Simulation summary

NaBiO₂ (P2₁/m), (001)-oriented surface, t_film = 6.5 Å / GGA-PBE (remark: doubtful: the cells may differ in a second way, such as a distortion that only some of them made, so their differences needn't come from the stated change) / ionization potential 4.32 eV
Sn₃Ge₃SeS₂Te₃ (Cm), (010)-oriented surface, t_film = 12.4 Å / revPBE / ionization potential 4.49 eV
zinc-blende HgTe, (110)-oriented surface, t_film = 11.5 Å / GGA-PBEsol / ionization potential 4.85 eV [expt.: HgTe (F-43m): ionisation energy 5.5 eV (photoelectric threshold)]
wurtzite BP, (10-10)-oriented surface, t_film = 5.5 Å / HSE06+D3(BJ) / ionization potential 5.94 eV
InSbSe₃, free-standing 2D crystal / r²SCAN (remark: doubtful) / ionization potential 6.08 eV
CdHgZn₂S₄ (P3m1), (11-20)-oriented surface, t_film = 5.9 Å / GGA-PBE / ionization potential 6.01 eV
AlSb (F-43m), (110) surface, 6.6 Å film / r²SCAN / ionization potential 5.12 eV [expt.: ionisation energy 5.22 eV (single crystal, (110) face, 2e+17 carriers per cm³, 300 K, p-type, photoemission threshold)]
In₆Se₃Te₂S (Cm), free-standing 2D crystal, layer number N = 1 / HSE06@PBE (remark: doubtful) / ionization potential 6.13 eV
K₂PdAs₂ (Cmcm), (100)-oriented surface, t_film = 13.2 Å / r²SCAN / ionization potential 2.60 eV
CdO (F-43m), (110) surface, 9.1 Å film / optB88-vdW / ionization potential 5.89 eV
m-HfO₂, (001)-oriented surface, t_film = 10.5 Å / GGA-PBE (remark: doubtful: the cells may differ in a second way, such as a distortion that only some of them made, so their differences needn't come from the stated change) / ionization potential 7.16 eV
Ge₂SSe (Cm), (010)-oriented surface, t_film = 9.6 Å / GGA-PBEsol / ionization potential 4.70 eV [expt.: Ge2SSe (alloy, Pnma): ionisation energy 5.6 eV (XPS)]
HfSnS₃Se (Cm), free-standing 2D crystal, layer number N = 1 / PBE+D3(BJ) (remark: doubtful) / ionization potential 6.24 eV
CdMgSSe (R3m), (11-20)-oriented surface, t_film = 6.2 Å / GGA-PBEsol / ionization potential 5.89 eV
CdCl₂ (R-3m), free-standing 2D crystal, 3-layer / rVV10 / ionization potential 8.04 eV
matlockite PbFCl (P4/nmm), (100)-oriented surface, t_film = 4.0 Å / HSE06@PBE / ionization potential 7.63 eV